Simulation summary

Crystal & Space group & Case & expt. & Functional & Remark & Result \\
\hline
LiBa2Cd2Bi4 & Cmce & - & - & r²SCAN+rVV10 & - & net spin moment 0.0 μ_B/atom \\
AgF$_5$Mg & #11 & - & - & r²SCAN & - & mass density 3.73 g/cm^3; energy relative to competing phases 74 meV/atom; cohesive energy 3.52 eV atom⁻¹ \\
NaCl-type lutetium monoselenide & - & - & - & r²SCAN & - & net spin moment 0.0 μ_B/atom \\
lead zinc tungstate (Pb$_2$ZnWO$_6$) & #146 & - & - & HSE & - & calculated E$_g$ 3.6 eV \\
Co2GeSe3 & P21 & - & - & r²SCAN & - & bulk modulus 123 GPa \\
F$_3$HgSr & #164 & - & - & r²SCAN & - & ΔH$_f$ -3.0 eV atom⁻¹ \\
TaRhSb & Pnma & - & - & r²SCAN & - & net spin moment 0.0 μ_B/atom \\
Ni$_{10}$O$_{16}$Si$_3$ & #166 & - & - & r²SCAN+U & the magnetic order is undecided & highest magnetic moment on any atom 1.72 Bohr magnetons; magnetisation μ$_{0M}$ 0.34 T; energy advantage of parallel spin alignment over the best alternative arrangement -59 meV per magnetic atom \\
Tl$_2$CuCoCl$_6$ & I4/m, no. 87 & - & - & r²SCAN+U+rVV10 & the magnetic order is undecided & highest magnetic moment on any atom 2.58 Bohr magnetons; magnetisation μ$_{0M}$ 0.10 T; energy advantage of parallel spin alignment over the best alternative arrangement 0.0 meV per magnetic atom \\
Bi$_3$CaLi$_3$Mg$_2$ & #44 & - & - & HSE & - & atomic volume 28 A^3/atom \\
B$_2$Co$_2$Y & #139 & - & - & GGA-PBE & - & ΔH$_f$ -0.6 eV atom⁻¹ \\
Cs$_3$NaSe & #221 & - & - & GGA-PBE & - & net spin moment 0.0 μ_B/atom \\
Pt$_8$RbYb & #191 & - & - & r²SCAN & - & mass density 13.43 g/cm^3; cohesive energy 5.04 eV atom⁻¹; N(E$_F$) 1.05 per eV per atom \\
TlAuTe2 & Cmcm & no spin & - & r²SCAN+rVV10 & - & ΔH$_f$ -0.1 eV atom⁻¹ \\
Be$_3$N$_9$Ta$_2$Ti$_5$ & #160 & - & - & r²SCAN & - & ΔH$_f$ -1.6 eV atom⁻¹ \\
BeCu$_3$GdPt & #187 & - & - & r²SCAN & - & highest magnetic moment on any atom 7.07 Bohr magnetons; magnetisation μ$_{0M}$ 0.00 T; modulus of the electron spin polarization P(E$_F$) 0.0 %; energy advantage of parallel spin alignment over the best alternative arrangement -1 meV per magnetic atom \\
AlW$_8$Zr & #160 & - & - & GGA-PBE & - & net spin moment 0.0 μ_B/atom \\
F$_2$OTe & #62 & - & - & DD-r²SCANH with spin-orbit coupling & - & energy by which the lowest direct gap exceeds the band gap with the DD-r2SCANH functional 0.00 eV \\
Co$_3$Ni$_3$S$_8$ & #166 & - & - & r²SCAN & - & mass density 4.76 g/cm^3; energy relative to competing phases 41 meV/atom; cohesive energy 4.19 eV atom⁻¹; N(E$_F$) 0.38 per eV per atom \\
AlSiW & #153 & - & - & r²SCAN & - & mass density 9.34 g/cm^3; energy relative to competing phases -1 meV/atom; cohesive energy 5.66 eV atom⁻¹; N(E$_F$) 0.49 per eV per atom \\
AcCoO$_3$ & #167 & - & - & r²SCAN & - & ΔH$_f$ -2.5 eV atom⁻¹ \\
Li$_2$P$_2$RuZn & #129 & - & - & r²SCAN & - & calculated E$_g$ 0.0 eV \\
cubic lanthanum chromium oxide & - & - & volume 11.86 Å³/atom (diffraction) & r²SCAN+U & - & atomic volume 12 A^3/atom \\
AgBaP$_2$Zn & #119 & - & - & r²SCAN & - & shear modulus μ 23 GPa; E-modulus 61 GPa \\